With MEAM (force field), we obtain for Mn3Co [Pm-3m, cubic] a Hill shear modulus of 46.95 GPa, an aggregate Young's modulus Y (VRH) of 128.0 GPa, an elastic modulus C11 of 193.1 GPa, an elastic modulus C12 of 137.2 GPa, an elastic modulus C44 of 66.51 GPa and a ν_VRH of 0.363.
With PET-MAD-S 1.6 (machine-learned potential), we obtain for Ga2AlN3 [P-3m1, trigonal] a Hill shear modulus of 165.5 GPa, an aggregate Young's modulus Y (VRH) of 408.3 GPa, an elastic modulus C11 of 538.3 GPa, an elastic modulus C12 of 141.8 GPa, an elastic modulus C13 of 86.71 GPa and an elastic modulus C33 of 590.7 GPa.
Calculations on Ba2LuO3Br [P4/nmm] with MACE-MPA-0+D3(BJ) (machine-learned potential) yield a Hill shear modulus of 31.16 GPa, an aggregate Young's modulus Y (VRH) of 80.24 GPa, an elastic modulus C11 of 118.3 GPa, an elastic modulus C12 of 62.74 GPa, an elastic modulus C13 of 36.61 GPa and an elastic modulus C33 of 79.46 GPa.
With PET-OMAD-S+D3(BJ) (machine-learned potential), we obtain for Cd3Hg2STe4 [R3m, rhombohedral] a Hill shear modulus of 12.24 GPa, an aggregate Young's modulus Y (VRH) of 33.86 GPa, an elastic modulus C11 of 69.24 GPa, an elastic modulus C12 of 39.04 GPa, an elastic modulus C13 of 35.76 GPa and an elastic modulus C33 of 73.19 GPa.
Calculations on SOBr2 [P21/m, monoclinic] with rVV10 yield a Hill shear modulus of 7.33 GPa, an aggregate Young's modulus Y (VRH) of 18.34 GPa and a ν_VRH of 0.251.
With DFT-PBEsol, we obtain for BaCd5 [P6/mmm, hexagonal] a Hill shear modulus of 22.47 GPa, an aggregate Young's modulus Y (VRH) of 58.21 GPa, an elastic modulus C11 of 68.81 GPa, an elastic modulus C12 of 32.31 GPa, an elastic modulus C13 of 33.27 GPa and an elastic modulus C33 of 96.98 GPa.
With MACE-MPA-0 (machine-learned potential), we obtain for W2RhCuAl8 [P312, trigonal] a Hill shear modulus of 49.17 GPa, an aggregate Young's modulus Y (VRH) of 132.2 GPa, an elastic modulus C11 of 177.9 GPa, an elastic modulus C12 of 121.6 GPa, an elastic modulus C13 of 103.0 GPa and an elastic modulus C33 of 281.1 GPa.
With DFT-PBEsol, we obtain for ordered AlSb0.625As0.375 [R3, rhombohedral] a Hill shear modulus of 33.17 GPa, an aggregate Young's modulus Y (VRH) of 83.40 GPa, an energy of mixing ΔE_mix (reference states: AlAs and AlSb, both in space group Pa-3) of 23.60 meV per atom, a ν_VRH of 0.257, a HV (empirical estimate) of 5.009 GPa and a speed of sound (longitudinal, polycrystalline) of 4.750 km/s.
With SevenNet-0 (machine-learned potential), we obtain for Ta5TiCN5 [P3m1] a Hill shear modulus of 133.1 GPa, an aggregate Young's modulus Y (VRH) of 348.4 GPa, an elastic modulus C11 of 469.8 GPa, an elastic modulus C12 of 200.5 GPa, an elastic modulus C13 of 186.6 GPa and an elastic modulus C33 of 686.7 GPa.
Calculations on PbWO3 [Pm-3m, cubic] with PET-MAD-S 1.6 (machine-learned potential) yield a Hill shear modulus of 58.13 GPa, an aggregate Young's modulus Y (VRH) of 159.4 GPa, an elastic modulus C11 of 329.9 GPa, an elastic modulus C12 of 143.2 GPa, an elastic modulus C44 of 41.91 GPa and a ν_VRH of 0.371.
With DFT-r2SCAN, we obtain for α-quartz SiO2 [P3221] (at 4.5 GPa) a Hill shear modulus of 45.39 GPa, an aggregate Young's modulus Y (VRH) of 109.2 GPa, an elastic modulus C11 of 101.0 GPa, an elastic modulus C12 of 35.29 GPa and an elastic modulus C13 of 33.90 GPa. In experiments on SiO2 (P3121) at ambient pressure, the C11 is 86.8 GPa (experiment quoted from Kushibiki et al.) and the C12 is 7 GPa (experiment quoted from Kushibiki et al.). In experiments on SiO2 (quartz, P3121) at ambient pressure, the shear modulus is 45.6 GPa (isotropic polycrystalline average), the Young's modulus is 75.8 GPa (single crystal, whisker, 2-10 micron) and the C13 is 11.42 GPa (single crystal, average of three determinations, natural quartz, constant field, IRE 1945 axes).
Calculations on MgWSe4 [P2/c, monoclinic] with PET-OMAD-S (machine-learned potential) yield a Hill shear modulus of 18.06 GPa, an aggregate Young's modulus Y (VRH) of 48.81 GPa, a ν_VRH of 0.351, a speed of sound (longitudinal, polycrystalline) of 3.544 km/s, an aggregate shear-wave velocity VS of 1.696 km/s and an elastic Debye temperature θD of 199.4 K.
Calculations on Cu2HfSe3 [C2/m, monoclinic] with PET-OMat-S (machine-learned potential) yield a Hill shear modulus of 22.59 GPa, an aggregate Young's modulus Y (VRH) of 58.48 GPa, a ν_VRH of 0.294, a speed of sound (longitudinal, polycrystalline) of 3.310 km/s, an aggregate shear-wave velocity VS of 1.787 km/s and an elastic Debye temperature θD of 214.5 K.
Calculations on InGaSSe2 [Cc, monoclinic] with HSE12s yield a Hill shear modulus of 16.69 GPa, an aggregate Young's modulus Y (VRH) of 41.11 GPa, a largest normal-mode wavenumber at the simulation cell's Brillouin-zone center of 391.8 cm^-1, an energy of mixing ΔE_mix (reference states: Ga2SSe2 and In2SSe2, both in space group Imm2) of -1.633 meV per atom, a ν_VRH of 0.232 and a speed of sound (longitudinal, polycrystalline) of 3.205 km/s.
With PET-MAD-S 1.6 (machine-learned potential), we obtain for Cu4Si [I4/m, tetragonal] a Hill shear modulus of 52.02 GPa, an aggregate Young's modulus Y (VRH) of 138.9 GPa, an elastic modulus C11 of 199.9 GPa, an elastic modulus C12 of 102.9 GPa, an elastic modulus C13 of 119.9 GPa and an elastic modulus C33 of 177.8 GPa.
Calculations on SrMg2As2 [C2/m, monoclinic] with PET-OMAD-S (machine-learned potential) yield a Hill shear modulus of 35.38 GPa, an aggregate Young's modulus Y (VRH) of 85.05 GPa, a largest normal-mode wavenumber at the simulation cell's Brillouin-zone center of 306.1 cm^-1, a ν_VRH of 0.202, a speed of sound (longitudinal, polycrystalline) of 4.948 km/s and an aggregate shear-wave velocity VS of 3.024 km/s.
Calculations on MgK2ZnF6 [Fm-3m] with DFT-PBEsol yield a Hill shear modulus of 40.46 GPa, an aggregate Young's modulus Y (VRH) of 103.0 GPa, an elastic modulus C11 of 133.2 GPa, an elastic modulus C12 of 46.84 GPa and an elastic modulus C44 of 38.75 GPa.
With PET-OMAD-S (machine-learned potential), we obtain for orthorhombic BaF2 [Pnma] a Hill shear modulus of 16.84 GPa, an aggregate Young's modulus Y (VRH) of 45.89 GPa, a ν_VRH of 0.363, a speed of sound (longitudinal, polycrystalline) of 3.762 km/s, an aggregate shear-wave velocity VS of 1.747 km/s and an elastic Debye temperature θD of 225.2 K. In the lab, BaF2 (cubic, Fm-3m) shows a Young's modulus of 65 GPa (293 K, polycrystal average from single-crystal data) and a Debye temperature of 283 K. In the lab, BaF2 (fluorite, Fm-3m) shows a longitudinal speed of sound of 4.342 km/s (298 K, Hill average, pulse superposition) and a transverse speed of sound of 2.28 km/s (polycrystal). In the lab, BaF2 (frankdicksonite, Fm-3m) shows a shear modulus of 25.1 GPa (298 K). In the lab, BaF2 (phase not stated) shows a Poisson's ratio of 0.31 (195 K, Hill average of single-crystal elastic constants).
Calculations on Mg2ZrZn6 [P6/mmm, hexagonal] with SevenNet-l3i5 (machine-learned potential) yield a Hill shear modulus of 19.07 GPa, an aggregate Young's modulus Y (VRH) of 52.28 GPa, an elastic modulus C11 of 106.7 GPa, an elastic modulus C12 of 62.80 GPa, an elastic modulus C13 of 48.42 GPa and an elastic modulus C33 of 82.74 GPa.
With MACE-MPA-0 (machine-learned potential), we obtain for YScOSe2 [P4/nmm, tetragonal] a Hill shear modulus of 35.82 GPa, an aggregate Young's modulus Y (VRH) of 92.24 GPa, an elastic modulus C11 of 139.9 GPa, an elastic modulus C12 of 54.19 GPa, an elastic modulus C13 of 39.23 GPa and an elastic modulus C33 of 113.1 GPa.
Calculations on Hf3Zr2TiSn2 [Fmmm, orthorhombic] with PET-OMat-S (machine-learned potential) yield a Hill shear modulus of 28.95 GPa, an aggregate Young's modulus Y (VRH) of 79.34 GPa, a largest normal-mode wavenumber at the simulation cell's Brillouin-zone center of 182.3 cm^-1, an energy of mixing ΔE_mix (reference states: Zr5TiSn2 and Hf5TiSn2, both in space group I4/mmm) of 0.327 meV per atom, a ν_VRH of 0.370 and a speed of sound (longitudinal, polycrystalline) of 3.804 km/s.
With PET-OMat-S (machine-learned potential), we obtain for Sn2GePb5 [P3m1, trigonal] a Hill shear modulus of 10.70 GPa, an aggregate Young's modulus Y (VRH) of 28.69 GPa, an elastic modulus C11 of 45.07 GPa, an elastic modulus C12 of 25.88 GPa, an elastic modulus C13 of 18.68 GPa and an elastic modulus C33 of 52.92 GPa.
Calculations on MgScRu [P-62m, hexagonal] with MACE-MPA-0 (machine-learned potential) yield a Hill shear modulus of 32.41 GPa, an aggregate Young's modulus Y (VRH) of 88.00 GPa, an elastic modulus C11 of 148.0 GPa, an elastic modulus C12 of 106.8 GPa, an elastic modulus C13 of 75.83 GPa and an elastic modulus C33 of 126.8 GPa.
Calculations on Cs2SiCl6 [Fm-3m, cubic] with DFT-PBEsol yield a Hill shear modulus of 6.47 GPa, an aggregate Young's modulus Y (VRH) of 16.51 GPa, an elastic modulus C11 of 18.77 GPa, an elastic modulus C12 of 8.93 GPa and an elastic modulus C44 of 7.78 GPa.